Calculated properties

- As2SeS2, sheet, +2% biaxial strain in its plane: RPBE conduction-band effective mass 1.20 mₑ
- BN (P6$_{3}$/mmc), +1% (0001) biaxial strain, out-of-plane dimension fixed: LDA energy relative to the unstrained structure 5.485 meV per atom, average in-plane stress (tensile positive) 10.97 GPa
- In5P3As2 (R3m), +1% uniaxial strain along [0001]: GFN1-xTB (tight binding) volume 27 A^3/atom
- ordered Mg$_{0.5}$Zn$_{0.5}$O (Pmn2$_{1}$): GGA-PBEsol energy difference ΔE with respect to the Pmc21 ordered configuration 2.059 meV per atom
- ordered AlP$_{0.6}$As$_{0.4}$ (R3m): PBEsol+D3(BJ) calculated bandgap energy 1.2 eV
- NbW$_{3}$C$_{2}$N$_{2}$ (Pmm2), (001) in-plane biaxial strain of +1%: PET-OMat-S (machine-learned potential) volume 11 A^3/atom
- HfVSe$_{2}$Te$_{2}$, 2D sheet, uniaxially strained by -2% along a shortest lattice vector: GGA-PBEsol (remark: doubtful) work function Φ 5.2 eV
- Cr3Si-type Mo$_{3}$Os: PBEsol+SOC calculated bandgap energy 0.0 eV [measured: band gap 0 eV (A15, a metal, no gap)]
- ordered Ta$_{0.5}$Nb$_{0.5}$N (P$\bar{6}$m2), ε_[1$\bar{1}$00] = +3.6%, uniaxial: GGA-PBE avg. transverse strain ε$_{T}$ -0.685 %
- Al$_{2}$GaP$_{3}$ (Cm): PET-OMat-S (machine-learned potential) energy difference ΔE with respect to the Imm2 ordered configuration -0.331 meV per atom
- CuS (P4$_{2}$/mmc), (001) in-plane biaxial strain of +2%: revPBE volume 20 A^3/atom [measured: unstrained CuS (P63/mmc): volume 17.01 Å³/atom (diffraction)]
- ordered SrHf$_{0.5}$Zr$_{0.5}$O$_{3}$ (Pmm2), at 12 GPa: PET-OMat-S (machine-learned potential) volume 13 A^3/atom
- PtPd (I4$_{1}$/amd), applied [001]–[110] shear of +1.2%: GGA-PBE average nearest-neighbour interatomic distance 2.774 Å, minimum first-shell coordination distance d$_{min}$ of Pt 2.773 Å, longest Pt bond length in the first coordination shell 2.808 Å
- Mo2F5 (C2/c): PET-OMat-S (machine-learned potential) (remark: not the ground state; doubtful: it relaxed to a cell whose proportions differ from the given one's by over 8%) lowest optical phonon frequency at Γ (imaginary shown as negative) 24.78 cm-1
- HfPt3Se8, sheet, +1.6% biaxial strain in its plane: GGA-PBEsol IP 5.4 eV
- wurtzite ZnSe (P6$_{3}$mc): GGA-PBEsol volume 22 A^3/atom [measured: volume 22.39 Å³/atom (diffraction)]